CuFeSb (P4/nmm): theory against experiment

Lattice constant c: calculated: r²SCAN 6.369 Å; PBEsol 6.202 Å | lab: 6.262 Å (polycrystal, 300 K, structure refinement)
Net moment: calculated: SCAN+rVV10 0.845 μB/atom; r²SCAN+rVV10 0.861 μB/atom; r²SCAN 0.867 μB/atom; PBEsol+SOC 0.782 μB/atom; HISS 0.927 μB/atom; HSE06 0.888 μB/atom; LDA+SOC 0.644 μB/atom; PBE 0.773 μB/atom; rVV10 0.761 μB/atom; LDA 0.722 μB/atom; optB86b-vdW 0.771 μB/atom; r²SCAN-L 0.815 μB/atom; PBEsol 0.734 μB/atom | lab: 0.5667 μB (saturation moment per atom, polycrystal, 2 K, SQUID magnetometry)
Lattice constant a: calculated: PBEsol 3.849 Å; r²SCAN 3.873 Å | lab: 3.912 Å (polycrystal, 300 K, structure refinement)